Calculated properties

| formula | symmetry | system | method | remark | result | measured |
|---|---|---|---|---|---|---|
| CaO6Ru2Zr | #155 | - | PBE | - | V/N 11.3 Å3/atom | - |
| gamma-Si3N4 | Fd-3m | +1.5% biaxial strain in the (001) plane, other dimensions held | PBEsol | - | strain energy E_s 8.199 meV per atom; average in-plane stress (σ_xx + σ_yy)/2 (tensile > 0) 10.17 GPa | - |
| CdTe | - | - | PBEsol | without LO-TO splitting | top zone-centre optical mode 142 1/cm | highest zone-centre phonon 141 cm⁻¹ (Raman scattering) |
| AsB3P2 | #119 | +1% uniaxial deformation along [100] | GW (G0W0 from PBE) | - | computed energy band gap 1.72 eV | - |
| Bi3LaO8 | #8 | under biaxial strain of +3% in the (100) plane | PBEsol | - | V/N 15.4 Å3/atom | - |
| GaAl5N6 | P3m1 | - | HSE06 | - | computed smallest valence-to-conduction band gap at the same k-point 4.827 eV | - |
| alpha-PbF2 | Pnma | - | PBEsol | - | cell parameter a 6.408 angstrom; cell length b 3.864 angstrom; lattice constant c 7.664 angstrom; crystal density 8.583 g cm⁻³; mean nearest-neighbor separation 2.425 angstrom | a = 6.427, b = 3.891, c = 7.636 Å (diffraction, on the paper's own axes), density 8.52 g/cm³ (α, ambient) |
| BaCa2F6 | P-3m1 | P3m1 order with 17% unlike pairs | PBE | - | computed energy band gap 6.79 eV | - |
| AlPt3 | Pm-3m | on the lattice of FePt3 | r2SCAN | - | density of states within about 0.2 eV of the Fermi energy 0.652 states/eV per atom; average electron speed at the Fermi level 4.014 10⁵ m/s | - |
| ZrSi2O6 | C222 | -2% uniaxial strain along [100] | PBE | - | strain energy E_s 2.209 meV per atom; uniaxial stress (+ tensile, − compressive) -1.891 GPa | - |
| SiZr3O8 | R-3m | - | SevenNet-0 (machine-learned potential) | - | V/N 10.6 Å3/atom | - |
| MgO4Zn3 | #115 | +4.5% [110] uniaxial strain, lateral dimensions fixed | PBE0+D3(BJ) | - | computed smallest valence-to-conduction band gap at the same k-point 3.481 eV | Mg0.25Zn0.75O (alloy, wurtzite, P63mc): band gap 3.8 eV (film, 300 K, optical absorption) |